formula, symmetry, system, functional, remark, calculated band gap [eV], lab value
matlockite-type BaFCl, P4/nmm, -, GW (G₀W₀@PBE), -, 8.0, -
GeSSe, -, "sheet, on the lattice of SnSSe", HSE06@PBE, -, 1.1, -
tetragonal ordered HfGe0.5Si0.5O4, "I-4, #82", P = 6 GPa, GLLB-SC, -, 7.7, -
monoclinic ZrZnTl2S4, "C2/m, #12", -, HSE06@PBE, -, 1.8, -
MgCr4Te8, R-3m, -, HSE06, -, 0.0, -
trigonal ordered CuCl0.75Br0.25, "P3m1, #156", -, PBE0, -, 2.3, -
tetragonal ScMgS2I, "I-4m2, #119", in the MgScSe2I lattice, HSE06, -, 2.9, -
PtAg, R-3m, on the lattice of NiAg, PBE, -, 0.0, -
monoclinic gallium(III) telluride (Ga2Te3), "Cc, #9", -, HSE06@PBE, -, 1.2, Ga2Te3 (F-43m): band gap = 1.3 eV
rhombohedral ordered Ga0.5Al0.5As0.25Sb0.75, "R3m, #160", -0.75% uniaxial strain parallel to [0001], B3LYP, -, 1.3, -
tetragonal magnesium orthosilicate (Mg2SiO4), "I4/mmm, #139", P = 10 GPa, HSE06@PBE, -, 5.7, "Mg2SiO4 (forsterite, Pnma) at ambient pressure: band gap = 8.7 eV (300 K, normal-incidence specular reflectance)"
GeSi2O6, C2, -1.6% uniaxial strain along [001], PW91, -, 4.3, -
trigonal ReMoS2Te2, "P3m1, #156", "biaxial ε_∥ = -4.5%, (0001) plane", PBE+D3(BJ), -, 0.0, -
monoclinic ordered SnS0.5Se1.5, "Pm, #6", +0.8% uniaxial strain parallel to [001], HSE06, "doubtful: the k-points may have missed a band edge, or a crossing of bands", 1.2, -
orthorhombic In2ScYN4, "Pmmm, #47", +1% uniaxial strain parallel to [001], TPSS, doubtful: so small a gap may close between the k-points, 0.0, -
monoclinic MnLiS2, "C2/m, #12", -, HSE06, not the ground state, 0.0, -
orthorhombic Ru2Ba2N3F3, "Fmm2, #42", +0.8% uniaxial strain parallel to [100], PBE, -, 0.0, -
Föppl-structure lithium peroxide, -, -, GW (G₀W₀@PBE), -, 5.3, "optical gap = 3.0 eV (powder, 295 K, UV/Vis diffuse reflectance)"
C14 Laves phase NbFe2, P63/mmc, +0.75% shear strain between [0001] and [1-100], PBE, -, 0.0, -
monoclinic Cd2Zn3MgO6, "Cm, #8", -, PBEsol+D3(BJ), -, 0.5, -
monoclinic lithium zirconate, -, "under biaxial strain of +3% in the (001) plane, other dimensions fixed", HSE06@PBE, -, 5.8, "unstrained Li2ZrO3 (C2/c): smallest direct gap = 5.5 eV (powder, UV-vis diffuse reflectance)"
monoclinic ordered Mg0.4Zn0.6O, "Cm, #8", -, PBE, -, 1.7, "Mg0.4Zn0.6O (alloy, wurtzite, P63mc): optical gap = 4.35 eV (film, 298 K, direct-gap plot, excitonic edge, barrier layer, optical transmittance)"
B20 RhSi, P213, -, LDA, -, 0.0, -
tetragonal gold(I) bromide (AuBr), "P4_2/ncm, #138", -, r²SCAN+D3(BJ), -, 1.8, -
monoclinic HfZrSiO6, "P2, #3", -, HSE06@PBE, -, 6.3, -
trigonal ordered Ga2.5Al0.5N2P, "P3m1, #156", "biaxial ε_∥ = -1.5%, (0001) plane", PBE+D4, -, 0.0, -
trigonal PtSnTe4, "P3m1, #156", -, PBE+rVV10L, -, 0.0, -
Ga4PAs3, R3m, +0.5% biaxial strain in the (0001) plane, PBE, -, 0.4, "Ga4PAs3 (alloy, F-43m): band gap = 1.72 eV (film, photoluminescence)"
Sn3PbS2Se2, -, "sheet, +1.5% biaxial strain in its plane", PBE0@PBE, -, 2.4, -
trigonal VGaC2, "P3m1, #156", +4.5% uniaxial strain parallel to [0001], r2SCAN, doubtful: it relaxed to a cell whose proportions differ from the given one's by over 8%, 0.0, -
wurtzite BP, P63mc, -, HSE06@PBE, -, 1.7, BP (F-43m): band gap = 2.0 eV (298 K)
Sc2ZnGeO6, P-6m2, -, HSE06, -, 1.4, -